Computed values

PBE+D3(BJ) predicts that 2H-ZnSe has a cell volume per atom of 23.3 Å3/atom. Experimentally, ZnSe (P63mc) has a volume of 22.39 Å³/atom (diffraction).

GGA-PBEsol gives SrPd$_2$BiP in Fmm2 a unit cell dimension a of 6.255 Å, a cell parameter along the b axis of 6.267 Å, a length of lattice vector c of 10.85 Å, a theoretical density of 8.439 g/cm^3, a mean distance to the closest neighbouring atom of 2.649 Å and an average distance between Bi and its 5 nearest neighbours of 2.784 Å.

PET-OMat-S (machine-learned potential) predicts that NiSnAs$_2$ (11$\bar{2}$0) in R3m (6.0 Å thin film) has a surface energy per unit area of 0.50 J/m2.

PBE+D3(BJ) predicts that CuPt-ordered InGaSb$_2$ (11$\bar{2}$0) in R3m (9.1 Å thin film) (remark: doubtful: it includes the strain energy of another functional's geometry) has a surface energy per unit area of 0.53 J/m2.